Computed values

scandium monoselenide (ScSe) (Fm-3m), using the YSe cell parameters; PET-OMat-S (machine-learned potential); bulk modulus: 39 GPa
Al4AsPS3 (P-6m2); DFT-PBE; density of states within about 0.2 eV of the Fermi level: 0.165 states/eV per atom
GeMo3C3Sn (P3m1); PET-OMat-S (machine-learned potential); lowest optical phonon at the zone centre (negative if imaginary): 47.07 cm⁻¹
zinc-blende magnesium sulphide; DFT-PBEsol; volume: 22.5 Å³/atom; vs experimental value: MgS (Fm-3m): volume 17.61 Å³/atom (diffraction)
Cs2Pb2Cl3Br3 (Cm), +0.8% biaxial strain in the (100) plane; PET-OMAD-S+D3(BJ) (machine-learned potential); energy relative to the unstrained cell: 0.397 meV/atom; mean in-plane stress, positive in tension: 0.222 GPa
ordered Sr0.5Ca0.5Zr0.5Ti0.5O3 (I-4); DFT-r2SCAN; calculated smallest direct gap: 3.436 eV
ordered Sc0.5Al0.5N (P3m1), P = 15 GPa; DFT-r2SCAN; hole mass (harmonic mean over directions): 0.416 m_e
ordered Ge0.25Si0.75 (R3m), +4.5% equibiaxial strain in (0001); GFN1-xTB (tight binding); volume: 24.1 Å³/atom
intermetallic RuFe3Sn4 (R3); PET-OMat-S (machine-learned potential) (remark: without LO-TO splitting); top optical phonon: 235 cm-1
rock-salt LaN (Fm-3m); LDA+SOC; calculated band gap: 0.00 eV
V4AlTe8 (vanadium aluminum telluride) (F-43m); optB88-vdW; net moment: 0.40 μB/atom
Mo4SSe5Te2 (P3m1), P3m1 order with 15% unlike pairs; DFT (LDA) (remark: doubtful: it includes the strain energy of another functional's geometry); energy of formation: -0.60 eV/atom
Sr3GaNbO7 (strontium gallium niobium oxide) (I4mm); MACE-MPA-0 (machine-learned potential); energy of formation: -2.80 eV/atom
ordered Sn0.5Ge0.5Se2 (P21/c), +1.6% uniaxial deformation along [010]; DFT-PBEsol; longest distance from Ge to its first shell of neighbours: 2.798 Å; mean transverse strain: -0.473 %
beta-manganese(IV) oxide (P42/mnm), -1.5% equibiaxial strain in (100); r²SCAN+rVV10; calculated smallest direct gap: 0.449 eV; vs experimental value: unstrained MnO2 (β, P42/mnm): band gap 0.26 eV
GeSi2O6 (C2), +0.5% equibiaxial strain in (010); DFT-PBE; volume: 13.8 Å³/atom